## Al5P2As3 in C2, (100) surface, 17.7 Å film
vdW-DF-cx results
ionization potential: 5.1 eV

## orthorhombic UAu2Al2 (110) surface in Cmme, 4.3 Å slab
DFT-PBEsol results
remark: not the ground state
surface energy γ: 1.4 J/m2

## monoclinic Zr8NO3 in C2/m, neutral vacancy on the O sublattice (site 1 of 2), relative to the pure elements, supercell of 36 atoms
DFT-PBEsol results
ΔE_f: 5.5 eV

## tetragonal HfTe in P4/nmm
r2SCAN+rVV10 results
B_0: 54 GPa

## tetragonal In3NSb2 in I-4m2, Sn on the In site (next to 4 Sb), 1/15 substitution
DFT-HSE06 results
density of states N(E) averaged over approximately E_F ± 0.4 eV: 0.134 states/eV per atom

## tetragonal Fe2CrCSn in P4/mmm, neutral Fe-on-Cr antisite, relative to the pure elements, supercell of 30 atoms
DFT-HSE06 results
remark: doubtful: it includes the strain energy of another functional's geometry
ΔE_f: 0.2 eV

## Pt4Pd5Zn4, (110) thin film, ~14 Å thick, indexed on the ordered crystal's axes, outermost Pt replaced by Ni
HISS results
remark: doubtful
workfunction: 4.6 eV

## cubic MgRhSb in F-43m, In on the Mg site, 1/8 substitution
optB88-vdW results
remark: doubtful: it includes the strain energy of another functional's geometry
energy of substitution: 0.2 eV

## Cd3Hg2Se2S3 in Imm2
PET-MAD-S 1.6 (machine-learned potential) results
speed of sound (shear waves, polycrystal): 1.518 km s⁻¹
Θ_D (elastic): 170.0 K

## triclinic TiNb4TaC6 in P1, P on the C site (next to 3 Nb, 1 Ta and 2 Ti), 1/18 substitution
DFT-r2SCAN results
length of lattice vector a: 3.172 Å
lattice parameter b: 6.353 Å
lattice constant c: 7.114 Å
⟨d⟩ from the doped site to its 6 NNs: 2.408 Å
relative variation of the volume per atom: 2.466 %

## triclinic Na2BSO4F3 in P-1
DFT-PBEsol results
length of lattice vector a: 6.629 Å
lattice parameter b: 6.635 Å
lattice constant c: 6.661 Å
experiment: a = 6.603, b = 6.633, c = 6.635 Å (powder X-ray diffraction, on the paper's own axes)

## hexagonal GaAl5 (11-20) surface in P-6m2, 5.7 Å slab
MS0 results
remark: doubtful
workfunction: 3.9 eV

## monoclinic HgZn4S2Te3 in Cm, Sb on the Zn site (site 1 of 4), 1/12 substitution
DFT-r2SCAN results
net spin magnetic moment per cell: 1 μB
highest spin moment of any atom: 0.271 μB

## trigonal Pt3Pd3GeSi2 in P3
v2-sregTM results
density of states N(E) averaged over approximately E_F ± 0.4 eV: 0.217 states/eV per atom

## antifluorite Na2Se, As on the Se site, 1/8 substitution
SCAN results
net spin magnetic moment per cell: 1 μB
highest spin moment of any atom: 0.272 μB

## trigonal Sn2PbP2Se6 in P-3
DFT-r2SCAN results
electron effective mass: 0.33 m_0

## orthorhombic CsYHgSe3 (110) surface in Cmcm, 12.2 Å slab
DFT-HSE06 results
nearest-neighbor distance averaged over all atoms: 2.809 Å
film thickness measured between the outermost atomic centers: 12.05 Å
shortest interatomic distance: 2.465 Å

## YSc4 in I4/mmm, (110) surface, 7.0 Å film
DFT-r2SCAN results
nearest-neighbor distance averaged over all atoms: 3.136 Å
film thickness measured between the outermost atomic centers: 4.910 Å
shortest interatomic distance: 3.041 Å

## monoclinic YAu8Al4 in C2/m, neutral C at an interstitial site, relative to the pure elements, supercell of 26 atoms
MS1 results
remark: doubtful: it includes the strain energy of another functional's geometry
ΔE_f: 3.2 eV

## Zr2PtPdAl2 in P-6m2, neutral Zr vacancy, 36-atom cell
DFT-PBEsol results
density of states N(E) averaged over approximately E_F ± 0.4 eV: 0.598 states/eV per atom

## triclinic K2AuI2Br3 in P1
DFT-HSE06 results
remark: doubtful
harmonic mean of the directional hole effective masses: 0.279 m_0

## orthorhombic HfCoSi3 in Cmmm
PBEsol+DMFT results
largest long-lived d-shell local moment in the paramagnetic state: 0.050 μB
largest instantaneous d-shell magnetic moment: 1.280 μB
QP mass enhancement: 1.087

## MgZnMo2N4 in P-3m1, P substituting for N (next to 3 Mg and 3 Mo), 1 in 16
DFT-HSE06 results
energy of substitution: 3.2 eV

## hexagonal ZrPtZn in P-62m
PET-MAD-S 1.6 (machine-learned potential) results
C44: 65.27 GPa
maximum zone-centre phonon frequency ω_max of the modelled cell: 221.3 cm-1
ν_H: 0.347
polycrystalline longitudinal elastic wave velocity v_l: 4.422 km s⁻¹
speed of sound (shear waves, polycrystal): 2.142 km s⁻¹
Θ_D (elastic): 277.1 K

## FeSO4 in Pmn21, (100) surface, 8.9 Å film
GAM results
remark: not the ground state; doubtful: it includes the strain energy of another functional's geometry
surface energy γ: 0.3 J/m2

## D022 VNi3 in I4/mmm
DFT-PBEsol results
remark: doubtful: it relaxed to a cell whose proportions differ from the given one's by over 8%
mean atomic volume: 11 Å³ per atom
experiment: volume 11.14 Å³/atom (diffraction)

## Ba2Au3Zn4Ge in P-4m2, neutral Au-on-Zn antisite (site 1 of 3), 30-atom cell, from the pure elements
rev-vdW-DF2 results
remark: doubtful: it includes the strain energy of another functional's geometry
ΔE_f: 0.0 eV

## monoclinic Ga2AlAsSe3 in Cm
DFT-HSE06 results
calculated direct band gap: 1.347 eV

## orthorhombic InAlPAs (100) surface in Pmn21, 10.2 Å slab
DFT-r2SCAN results
surface energy γ: 0.8 J/m2

## rhombohedral BaMoF6 (11-20) surface in R-3m, 3.7 Å slab
DFT-r2SCAN results
ionization potential: 5.4 eV

## Fe2CoNi2 in R-3m, (10-11) surface, 6.4 Å film
DFT-r2SCAN results
net magnetic moment μ: 1.8 μ_B/atom

## tetragonal ScNi9Ge2 in P4/mmm
DFT-PBEsol results
density of states N(E) averaged over approximately E_F ± 0.4 eV: 0.797 states/eV per atom